Computed values

MS2 run on Sc2BiAlO6 (R3) finished: atomic volume = 12 Å^3/atom
r2SCAN run on Sr2BiTaO6 (P4/mmm) finished: atomic volume = 15 Å^3/atom
PET-OMat-S (machine-learned potential) run on CeCo2Ge2 (I4/mmm) finished: atomic volume = 16 Å^3/atom
PET-MAD-S 1.6 (machine-learned potential) run on Cd3Zn3C2Se2 (Cmm2) finished: atomic volume = 19 Å^3/atom
PBEsol run on GeS (R3m) finished: atomic volume = 19 Å^3/atom [experiment: GeS (Pnma): volume = 20.54 Å³/atom (diffraction)]
PBEsol run on B2 CoHf (Pm-3m) (remark: not the ground state) finished: atomic volume = 15 Å^3/atom [experiment: volume = 15.84 Å³/atom (diffraction)]
PET-OMat-S (machine-learned potential) run on GaAl3Sb4 (R3m), -1.5% biaxial strain in the (0001) plane finished: atomic volume = 29 Å^3/atom
PET-OMat-S (machine-learned potential) run on Pb2TiSnO6 (I4mm), under an applied pressure of 1.5 GPa finished: atomic volume = 14 Å^3/atom
PET-MAD-S 1.6+D3(BJ) (machine-learned potential) run on ZrPtSi (F-43m), -1.5% biaxial strain parallel to (001) finished: atomic volume = 18 Å^3/atom [experiment: unstrained ZrPtSi (Pnma): volume = 16.17 Å³/atom (295 K, diffraction)]
LDA run on Zn5Sn (R32) finished: atomic volume = 16 Å^3/atom
PBEsol run on NaZn2 (P6/mmm), under an applied pressure of 16 GPa finished: atomic volume = 14 Å^3/atom
PET-OMAD-S (machine-learned potential) run on BiSb (R3m) finished: atomic volume = 32 Å^3/atom
rigid-ion Morse (force field) run on Zn2Al2O5 (P6_3/mmc) finished: atomic volume = 10 Å^3/atom
PBEsol run on Mo2AlNi (Pmm2), under an applied pressure of 8 GPa finished: atomic volume = 13 Å^3/atom
PBEsol run on Ru5Ir (P-6m2), +2.4% strain applied along the [1-100] axis finished: atomic volume = 14 Å^3/atom
Stillinger-Weber (force field) run on Cd4SSe3 (Cm) finished: atomic volume = 27 Å^3/atom
SevenNet-l3i5 (machine-learned potential) run on PbCd2S3 (Cc), -1.2% uniaxial strain along [010] finished: atomic volume = 29 Å^3/atom
PBEsol run on TiCu (P-6m2), under an applied pressure of 5 GPa finished: atomic volume = 13 Å^3/atom [experiment: TiCu (P4/mmm) at ambient pressure: volume = 14.08 Å³/atom (diffraction)]
EAM (force field) run on AlCu (Pm-3m), under an applied pressure of 8 GPa finished: atomic volume = 11 Å^3/atom [experiment: AlCu (C2/m) at ambient pressure: volume = 14.03 Å³/atom (diffraction)]
MACE-MPA-0 (machine-learned potential) run on Pb3HgTe4 (R3m) finished: atomic volume = 45 Å^3/atom
PBE+D3(BJ) run on TlGaSSe (P-3m1) finished: atomic volume = 26 Å^3/atom
SevenNet-l3i5 (machine-learned potential) run on HfSnGe2O8 (I-4), +0.8% strain applied along the [001] axis finished: atomic volume = 11 Å^3/atom
optB88-vdW run on C (R-3m), R-3m starting geometry (form 1) finished: atomic volume = 9 Å^3/atom [experiment: C (Fd-3m): volume = 5.67 Å³/atom (323 K, diffraction)]
rigid-ion Morse (force field) run on TiSi3O8 (C2/m) finished: atomic volume = 9 Å^3/atom
PBE+D3 run on Cs2BaPbCl6 (P4/mmm), under an applied pressure of 6 GPa finished: atomic volume = 33 Å^3/atom
MACE-MPA-0 (machine-learned potential) run on alpha-quartz GeO2 finished: atomic volume = 14 Å^3/atom [experiment: volume = 13.54 Å³/atom (298 K, diffraction)]
optB88-vdW run on anatase-type ZrO2 finished: atomic volume = 15 Å^3/atom [experiment: ZrO2 (P21/c): volume = 11.70 Å³/atom (diffraction)]
PET-OMat-S (machine-learned potential) run on alpha-Ga2O3 (R-3c), -1.5% biaxial strain in the (11-20) plane finished: atomic volume = 10 Å^3/atom [experiment: unstrained Ga2O3 (C2/m): volume = 10.44 Å³/atom (273 K, diffraction)]
PET-OMAD-S (machine-learned potential) run on Ti2MoIr (Fm-3m) finished: atomic volume = 15 Å^3/atom
PBE+D4 run on Ga2AlP3 (P3m1), +1.2% biaxial strain in the (0001) plane finished: atomic volume = 20 Å^3/atom
rev-vdW-DF2 run on WMoTe4 (P-3m1), +0.75% biaxial strain in the (0001) plane finished: atomic volume = 26 Å^3/atom
PET-MAD-S 1.6 (machine-learned potential) run on HfTi3 (Imm2), +1.2% uniaxial strain along [100] finished: atomic volume = 19 Å^3/atom